First-principles data

CrSbTe in #29 / r2SCAN+rVV10 / mean atomic volume 24.3 Å3/atom
Cl6NNa3 in #12 / r²SCAN / mean atomic volume 24.2 Å3/atom
Fe6PRh in #139 / r²SCAN / ΔHf -0.08 eV per atom
As2BaIn2 in #166 / r²SCAN / magnetic moment 0.00 μB per atom
wulfenite (MoO4Pb) in #88 / HSE06+D3 / mean atomic volume 14.6 Å3/atom; vs lab value: volume = 14.90 Å³/atom (diffraction)
BeFeSi in #129 / r²SCAN / magnetic moment 0.00 μB per atom
Pd2Se3Cl in P-1 / r2SCAN+rVV10 / volumetric mass density 6.08 g/cc / energy above the lowest-energy combination of other phases 33 meV per atom / cohesion energy 3.46 eV per atom
LiAlSiO4 in I-4 / HSE / calculated smallest direct band-gap energy Eg,dir 7.47 eV
Ca2SbF4 in P-3m1 / r²SCAN / magnetic moment 0.00 μB per atom
CrFeNiO4 in #74 / r2SCAN+U / ΔHf -1.85 eV per atom
Hf4In3O20Ta3 in #2 / r2SCANh / magnetic moment 0.00 μB per atom
Cs2F6TlV in #225 / GGA-PBE / volumetric mass density 5.10 g/cc / energy above the lowest-energy combination of other phases -3 meV per atom / cohesion energy 4.25 eV per atom; vs lab value: density = 5.38 g/cm³ (elpasolite, powder)
kyawthuite (BiO4Sb) in #15 / r2SCAN+rVV10 / lowest Γ-point optical vibrational wavenumber 59 cm^-1 / highest Γ-point phonon frequency including LO–TO splitting 776 cm^-1
BiIrSe2S in Pnma / r2SCAN+rVV10 / volumetric mass density 8.98 g/cc / cohesion energy 4.15 eV per atom
ClNdTe in #62 / GGA-PBE / mean atomic volume 27.5 Å3/atom
W3Re2Si3C in P63/mcm / r²SCAN / calculated VBM–CBM gap 0.00 eV